Computed values

Compound; Space group; Theory; Volume [Å3/atom]; measured
rhombohedral RuPdSi4; #166; PET-OMat-S (machine-learned potential); 15.7; -
monoclinic Bi5SbSeTe8; #8; MACE-MPA-0+D3(BJ) (machine-learned potential); 32.9; -
1T-tantalum(IV) selenide; #164; optB88-vdW; 22.8; TaSe2 (P63/mmc): volume 21.67 Å³/atom (diffraction)
AuCoAs2; P-3m1; PET-OMat-S (machine-learned potential); 17.0; -
monoclinic GeSnSi4N8; #6; PET-OMat-S (machine-learned potential); 11.9; -
rhombohedral Mg5Au; #155; PBE; 20.4; -
triclinic In2Ga6P6SbAs; #1; PBEsol; 22.6; -
triclinic NbSeS; #2; PBE+D3(BJ); 19.8; -
tetragonal K2AlInTe4; #121; r2SCAN; 34.0; -
monoclinic Sn4SiGe3; #8; GFN1-xTB (tight binding); 28.0; -
rhombohedral C (carbon); #166; PBE+D2; 8.8; C (Fd-3m): volume 5.67 Å³/atom (303 K, diffraction)
tetragonal zirconium oxide; -; PBE; 11.5; volume 11.13 Å³/atom (diffraction)